Crystal; Symmetry; System; Functional; Result; lab value
BiCl3; -; sheet; PBE0@PBE; ionization potential 8.7 eV; -
trigonal Ga2AlAs3; P3m1; (0001) biaxial strain, ε = +2.4%; GLLB-SC; mean electron effective mass 0.07 electron masses; -
Mg4I5Br3; -; free-standing 2D crystal, in-plane strain: +4.5%, biaxial; HSE06@PBE; computed band gap 4.7 eV; -
calcium magnesium disilicate diopside; -; (001) biaxial strain, ε = -2%; r²SCAN; volume 11 Å³ per atom; unstrained CaMgSi2O6 (C2/c): volume 10.98 Å³/atom (diffraction)
MoSi2-type Au2Al; I4/mmm; -1% uniaxial strain along [001]; GGA-PBEsol; lowest optical phonon at the zone centre (negative if imaginary) 94.25 cm⁻¹; -
orthorhombic Pb2SbVO6; Pmm2; ε_[010] = -0.5%, uniaxial; SevenNet-0 (machine-learned potential); "energy relative to the unstrained cell 0.188 meV/atom; uniaxial stress, positive in tension -0.828 GPa"; -
orthorhombic ScPb2TaO6; Pmm2; -; GGA-PBEsol; formation energy -2.4 eV per atom; -
orthorhombic Hf3ZrO8; Pmm2; (010) in-plane biaxial strain of +3%, no out-of-plane cell relaxation; DFT-LDA; computed band gap 4.2 eV; -